DFT results

PET-MAD-S 1.6 (machine-learned potential) gives Li2TaNbS6 [R3] (remark: doubtful: the cell is unstable against strain in DFT) a single-crystal elastic constant C11 of 88.58 GPa, a single-crystal elastic constant C12 of 27.59 GPa, a single-crystal elastic constant C13 of 31.66 GPa, a single-crystal elastic constant C33 of 97.86 GPa and a single-crystal elastic constant C44 of -3.85 GPa.
DFT (PBEsol) gives Y3Sc2InN6 [No. 10] (-0.75% uniaxial strain along [100]) a cell volume per atom of 13.0 Å3/atom.
GW (G0W0@PBE) predicts that ZnSiN2 [P3m1] has a calculated minimum direct band gap of 1.752 eV.
DFT (PBEsol) predicts that InAlPSb [No. 160] (+2.4% biaxial strain in the (0001) plane) has a cell length a of 4.315 Å, a c-axis lattice parameter of 20.80 Å, a calculated density of 4.376 g/cm3, a nearest-neighbor distance averaged over all atoms of 2.580 Å, a d_min(In–first shell) of 2.552 Å and a maximum first-shell In–neighbour separation r_max of 2.739 Å.
PBE+D3 gives CsCl-type CaHg [No. 221] a cell volume per atom of 26.5 Å3/atom.
r2SCAN meta-GGA gives a freestanding sheet of PbSe (remark: doubtful) an ionization potential (IP) of 6.72 eV.
DFT (PBEsol) predicts that PdPtAsI [No. 156] has a DOS within ~0.2 eV of E_F of 0.652 states/eV per atom.
DFT (PBE) gives CaCoOS [No. 47] a DOS within ~0.2 eV of E_F of 0.697 states/eV per atom, an avg. Fermi velocity v_F of 3.156 10⁵ m/s, a spin polarisation near the Fermi level of -74.98 % and a maximum site-projected spin moment of 1.734 μB. When CaCoOS (P63mc) is measured, the ordered moment is 2.72 μB (for Co, 8 K, neutron powder diffraction).